Benchmark for Gd2Ge2O7 (P1)

Volume
- calculated, r²SCAN: 13.02 Å³/atom
- expt.: 13.02 Å³/atom (diffraction)